Computed values

With AM05, we obtain for InTe in Fm-3m a density of states within about 0.2 eV of the Fermi energy of 0.463 states/eV per atom.
Calculations on IrSi2 in No. 225 (+1.2% uniaxial strain along [001]) with optB88-vdW yield a density of states within about 0.2 eV of the Fermi energy of 0.372 states/eV per atom, a mean magnitude of the group velocity on the Fermi surface of 7.363 10⁵ m/s, a ΔE vs. the undeformed cell of 0.158 meV/atom and an applied uniaxial stress (σ > 0 for tension) of 0.323 GPa.
With r2SCAN meta-GGA, we obtain for Pt4Pd2GeSi2 in Immm a density of states within about 0.2 eV of the Fermi energy of 0.277 states/eV per atom.
With LDA (VWN), we obtain for a sheet of NbWS4 a density of states within about 0.2 eV of the Fermi energy of 0.458 states/eV per atom.
With PW91, we obtain for SbO2 in No. 141 a density of states within about 0.2 eV of the Fermi energy of 0.220 states/eV per atom and a relative energy E_rel (reference: C2/c structure) of 143.1 meV/atom.
With DFT (PBE), we obtain for In4CuAu in No. 97 a density of states within about 0.2 eV of the Fermi energy of 0.401 states/eV per atom.
Calculations on WHfO5 in No. 6 (+3% biaxial strain in the (100) plane) with DFT (PBEsol) (remark: doubtful) yield a density of states within about 0.2 eV of the Fermi energy of 0.082 states/eV per atom and a ΔE vs. the undeformed cell of 15.23 meV/atom.
With optB86b-vdW, we obtain for SnAgHf in No. 189 a density of states within about 0.2 eV of the Fermi energy of 0.798 states/eV per atom.
Calculations on CuAl in No. 123 (-2.25% uniaxial strain along [110], other dimensions held) with r2SCAN meta-GGA (remark: doubtful: it relaxed to a cell whose proportions differ from the given one's by over 8%) yield a density of states within about 0.2 eV of the Fermi energy of 0.270 states/eV per atom, a mean magnitude of the group velocity on the Fermi surface of 9.329 10⁵ m/s, a ΔE vs. the undeformed cell of 5.569 meV/atom and an applied uniaxial stress (σ > 0 for tension) of -6.055 GPa.
Calculations on hcp Co in P63/mmc (at 20 GPa) with DFT-LDA yield a density of states within about 0.2 eV of the Fermi energy of 0.987 states/eV per atom, a spin polarization ratio near the Fermi energy of -27.15 % and a largest local spin magnetic moment μ_spin of 1.517 μB. As measured, Co (P63/mmc) at ambient pressure has an ordered moment of 1.71 μB (powder, for Co).
With revPBE, we obtain for BAlAsSb in No. 25 a density of states within about 0.2 eV of the Fermi energy of 0.059 states/eV per atom.
With LAK, we obtain for CuHg2P in No. 63 (remark: doubtful) a density of states within about 0.2 eV of the Fermi energy of 0.319 states/eV per atom.
Calculations on InBBi2 in R3m (on the lattice of InBSb2) with DFT (PBEsol) yield a density of states within about 0.2 eV of the Fermi energy of 0.275 states/eV per atom.
Calculations on TaBiSr2O6 in No. 123 with BLYP yield a density of states within about 0.2 eV of the Fermi energy of 0.084 states/eV per atom.
Calculations on Al2CaSi2 in No. 164 with DFT (PBE) yield a density of states within about 0.2 eV of the Fermi energy of 0.130 states/eV per atom.
With WC, we obtain for NiCo5 in No. 10 (-0.75% biaxial strain in the (001) plane) a density of states within about 0.2 eV of the Fermi energy of 1.074 states/eV per atom, a spin polarization ratio near the Fermi energy of -70.83 % and a largest local spin magnetic moment μ_spin of 1.686 μB.